When NbCoPd in Imm2, no. 44 is calculated with GGA-PBEsol (remark: without LO-TO splitting), the ω_max(Γ) is 233 cm^-1.

When Sn₇C in Amm2, no. 38 is calculated with GGA-PBEsol (remark: without LO-TO splitting), the ω_max(Γ) is 455 cm^-1.

When WRe3S6Te2 in P3m1 is calculated with r²SCAN+rVV10 (remark: without LO-TO splitting), the ω_max(Γ) is 407 cm^-1.

We ran HSE06 on NiCuIn₄ in P4/mmm, no. 123 (remark: without LO-TO splitting) and found that its ω_max(Γ) is 187 cm^-1.

We ran PET-MAD-S 1.6 (machine-learned potential) on In₅AlP₆ in P3m1, no. 156 (fixed In₅AlAs₆ cell) (remark: without LO-TO splitting) and found that its ω_max(Γ) is 395 cm^-1.

We ran HSE12s on Nb₃MoRu₂ in P4/mmm, no. 123 (remark: without LO-TO splitting) and found that its ω_max(Γ) is 273 cm^-1.

When Cu₃GaS₄ in I-42m, no. 121 is calculated with HSE06 (remark: without LO-TO splitting), the ω_max(Γ) is 342 cm^-1.

We ran GGA-PBEsol on BaS₃ in Aea2, no. 41 (uniaxial strain ∥ [010]: +2.4%) (remark: without LO-TO splitting) and found that its ω_max(Γ) is 470 cm^-1.

We ran r²SCAN on ordered BaS₀.₂Se₀.₈ in Immm, no. 71 (remark: without LO-TO splitting) and found that its ω_max(Γ) is 194 cm^-1.

When RuSi in P4/nmm, no. 129 is calculated with r²SCAN (remark: without LO-TO splitting), the ω_max(Γ) is 421 cm^-1.

We ran r²SCAN on Heusler MnNi2Sb in Fm-3m (remark: without LO-TO splitting) and found that its ω_max(Γ) is 201 cm^-1.

Experiment gives AlN (F-43m) a highest zone-centre phonon of 646 cm⁻¹ (film, infrared spectroscopic ellipsometry). We ran r²SCAN+D3(BJ)-ATM on AlN in Fm-3m, no. 225 ((001)-plane biaxial strain: -2.4%) (remark: without LO-TO splitting) and found that its ω_max(Γ) is 577 cm^-1.

We ran GGA-PBEsol on Cu₂CdHfSe₂Te₂ in Fmm2, no. 42 ((001)-plane biaxial strain: +1%) (remark: without LO-TO splitting) and found that its ω_max(Γ) is 228 cm^-1.

We ran GGA-PBEsol on In₂Ga₂NSb₃ in P3m1, no. 156 (applied [11-20]–[0001] shear of +2.4%) (remark: without LO-TO splitting) and found that its ω_max(Γ) is 500 cm^-1.

When CuAlSnSe₄ in I-4, no. 82 ((001)-plane biaxial strain: -2%) is calculated with LDA (remark: without LO-TO splitting), the ω_max(Γ) is 367 cm^-1.

We ran LDA on SnWS₂Se₂ in P-6m2, no. 187 (remark: without LO-TO splitting) and found that its ω_max(Γ) is 364 cm^-1.

We ran r²SCAN on ordered Cd₀.₄Zn₀.₆S₀.₄Se₀.₆ in Imm2, no. 44 (uniaxial ε_[010] = -2.25%, ε⊥ = 0) (remark: without LO-TO splitting) and found that its ω_max(Γ) is 311 cm^-1.

We ran PET-OMAD-S (machine-learned potential) on Ta₃W₅ in Im-3m, no. 229 (remark: without LO-TO splitting) and found that its ω_max(Γ) is 206 cm^-1.

In the lab, unstrained SiC (3-layer polytype, F-43m) shows a highest zone-centre phonon of 795 cm⁻¹ (Raman). We ran r²SCAN on 21R-SiC in R3m (+2.4% uniaxial strain along [1-100]) (remark: without LO-TO splitting) and found that its ω_max(Γ) is 952 cm^-1.

When ZrNi2Si2 in I4/mmm is calculated with WC (remark: without LO-TO splitting), the ω_max(Γ) is 509 cm^-1.

When ZnB2GeO6 in R-3 is calculated with HSE06 (remark: without LO-TO splitting), the ω_max(Γ) is 1269 cm^-1.

When Ga5N2AsSb2 in R3m is calculated with PET-OMat-S (machine-learned potential) (remark: without LO-TO splitting), the ω_max(Γ) is 572 cm^-1.

When wurtz-kesterite Ag₂ZnSiS₄ is calculated with HSE06 (remark: without LO-TO splitting), the ω_max(Γ) is 526 cm^-1.

We ran PET-OMAD-S (machine-learned potential) on InTe in Fm-3m (remark: without LO-TO splitting) and found that its ω_max(Γ) is 88 cm^-1.

When In₂AlBP₄ in Amm2, no. 38 is calculated with HSE06 (remark: without LO-TO splitting), the ω_max(Γ) is 605 cm^-1.

We ran GGA-PBEsol on TiV₂Si₆ in C222, no. 21 (remark: without LO-TO splitting) and found that its ω_max(Γ) is 426 cm^-1.

We ran PET-OMat-S (machine-learned potential) on Y10PN in P2/m (remark: without LO-TO splitting) and found that its ω_max(Γ) is 372 cm^-1.

We ran r²SCAN on GdRhH₆ in R-3m, no. 166 (remark: without LO-TO splitting) and found that its ω_max(Γ) is 2051 cm^-1.

We ran GGA-PBEsol on Rb₂SnH₆ in P-3m1, no. 164 (fixed K₂SnH₆ cell) (remark: without LO-TO splitting) and found that its ω_max(Γ) is 1587 cm^-1.

We ran PET-OMat-S (machine-learned potential) on ZrTiZn in I4mm (remark: without LO-TO splitting) and found that its ω_max(Γ) is 242 cm^-1.

We ran GGA-PBEsol on ordered Sn₁.₅Si₁.₅Pb in P3m1, no. 156 (remark: without LO-TO splitting) and found that its ω_max(Γ) is 321 cm^-1.

When Pd₂NiSn in P4/mmm, no. 123 is calculated with GGA-PBEsol (remark: without LO-TO splitting), the ω_max(Γ) is 224 cm^-1.